hexagonal yttrium iodide (YI3) in No. 176, constrained to the NpI3 lattice by DFT-PBEsol => average nearest-neighbour interatomic distance 3.169 angstrom, ⟨dNN⟩ (Y site, 9-fold coordination) 3.253 angstrom
MoRu4Co3 in Cmm2, at 3 GPa by OFR2 => DOS within ~0.2 eV of EF 1.010 states/eV per atom, spin polarization ratio near the Fermi energy -2.48 %, maximum atom-resolved spin moment 0.904 μB
Cu2AuAl in P4/mmm by PET-OMAD-S (machine-learned potential) => softest optical mode frequency at q = 0 (negative if unstable) 130.1 cm^-1
rhombohedral FeIn2BiO6 in No. 146 by r²SCAN+rVV10 (remark: not the ground state) => E_form -1.62 eV/atom
trigonal Cd2SrAs2 in No. 164, ε_[0001] = +1.6%, uniaxial by DFT (r2SCAN) => softest optical mode frequency at q = 0 (negative if unstable) 60.39 cm^-1
foordite SnNb2O6 by MACE-MPA-0 (machine-learned potential) => volume per atom 13.7 Å³/atom; vs experiment: volume = 12.87 Å³/atom (diffraction)
monoclinic Ag2SrS2 in No. 15 by B1WC => calculated band-gap energy 1.82 eV
trigonal IrMgCsCl6 in No. 149 by HSEsol (remark: doubtful) => electron effective mass 4.39 m_0